Calculated properties

Calculations on an isolated sheet of ordered Ge0.5Sn0.5I2 (ε_biax = +0.75% in plane) with PBE+D3(BJ) yield an E_vac − E_VBM of 5.87 eV.

With GGA-PBEsol, we obtain for In3GaAl2Sb6 (Cm) (-1.2% [100] uniaxial strain) an E_strain of 1.087 meV per atom and an applied uniaxial stress (σ > 0 for tension) of -0.899 GPa.

With PET-OMat-S (machine-learned potential), we obtain for Ba2AlPSe6 (P4/mmm) an elastic tensor component C11 of 91.73 GPa, an elastic tensor component C12 of 31.62 GPa, an elastic tensor component C13 of 32.19 GPa, an elastic tensor component C33 of 82.55 GPa and an elastic tensor component C44 of -5.64 GPa.

Calculations on Ta3Mg (Pm-3n) with GGA-PBEsol yield a lowest ω_opt(Γ) (< 0 if imaginary) of 27.60 1/cm.

With SCAN, we obtain for NbZrV2Si4 (Pmm2) (at 12 GPa) an electronic density of states near the Fermi level (within about 0.2 eV) of 0.582 states/eV per atom.

With rSCAN, we obtain for NiSnBi2O8 (C2/m) (remark: doubtful: it includes the strain energy of another functional's geometry) an E_f of -1.05 eV per atom.

With PET-OMAD-S (machine-learned potential), we obtain for K2CuSb (Cmcm) an average volume per atom of 31.3 Å³ per atom.

With GGA-PBEsol, we obtain for Rb2Cu3S4 (Fmmm) an E_f of -0.49 eV per atom.

Calculations on ScInO3 (R32) with GGA-PBEsol yield a density of 5.677 g/cc, a mean nearest-neighbor separation of 2.092 Å, a unit-cell edge length a of 5.399 Å, a c lattice constant of 14.45 Å and a ⟨dNN⟩ (In site, 6-fold coordination) of 2.195 Å.

With GGA-PBE, we obtain for TiSiC2 (P-4m2) an average volume per atom of 11.9 Å³ per atom.

Calculations on ZrMoSiGe (Pmmm) (at p = 3 GPa) with rev-vdW-DF2 yield an average volume per atom of 16.5 Å³ per atom.

With GGA-PBE, we obtain for hexagonal La2O2S (P-3m1) (under +6.75% shear between [11-20] and [1-100]) (remark: without LO-TO splitting) a highest optical phonon frequency at Γ of 395 1/cm.

Experimentally, CaMgSi (Pnma) has a band gap of 0.26 eV (photoemission). Calculations on CaMgSi (Pnma) with HSE06 hybrid DFT (remark: doubtful: the step to a band edge, which was taken from another method's bands, may not hold here) yield a computed band gap of 0.31 eV.

Calculations on Mo3VS7Se (Cm) (+1.12% shear strain between [001] and [010]) with PBE+D3(BJ) (remark: doubtful) yield an electronic density of states near the Fermi level (within about 0.4 eV) of 0.257 states/eV per atom.

Calculations on TiMo2Si6 (C222) with PET-OMAD-S (machine-learned potential) yield an E_f of -0.60 eV per atom.

Experiment gives PbSnO3 (Fd-3m) a volume of 15.39 Å³/atom (diffraction). Calculations on cubic perovskite PbSnO3 (Pm-3m) (starting from the Pm-3m structure) with GGA-PBE yield an average volume per atom of 14.0 Å³ per atom.

In the lab, HfCl4 (P2/c) shows a volume of 27.35 Å³/atom (diffraction). Calculations on HfCl4 (P2/c) with rev-vdW-DF2 yield an average volume per atom of 26.6 Å³ per atom.

Calculations on L12 FePd3 with EAM (force field) yield an average volume per atom of 14.0 Å³ per atom.

Calculations on Si5C3 (P-43m) with PBEsol+D3 (remark: without LO-TO splitting) yield a highest optical phonon frequency at Γ of 672 1/cm.

Calculations on SnSSe (Cc) (-0.8% uniaxial strain along [010]) with DFT-LDA (remark: doubtful) yield a harmonic average of the effective mass of holes over crystal directions of 0.490 m0.

When unstrained WS2 (P63/mmc) is measured, the smallest direct gap is 2.0 eV (300 K, A exciton transition energy, exciton binding not added). Calculations on WS2 (P63/mmc) ((0001)-plane biaxial strain: -3%, cell clamped out of plane) with GGA-PBE yield a computed lowest direct bandgap of 2.135 eV.

With GGA-PBEsol, we obtain for PbSnO2Se (I4mm) a unit-cell edge length a of 3.723 Å, a c lattice constant of 12.61 Å, a density of 8.301 g/cc, a mean nearest-neighbor separation of 2.380 Å, a distance from tin to the closest atom in its first coordination shell of 2.146 Å and a longest Sn–neighbour distance in the first coordination sphere of 2.146 Å.

Measurements on Ge (Fd-3m) find a bulk modulus of 77.2 GPa (isothermal). With CHGNet 0.3.0 (machine-learned potential), we obtain for Ge-I a bulk modulus of 54 GPa.

With DFT-LDA, we obtain for MgCd2GeO4 (P3m1) (remark: doubtful: it includes the strain energy of another functional's geometry) an E_f of -1.59 eV per atom.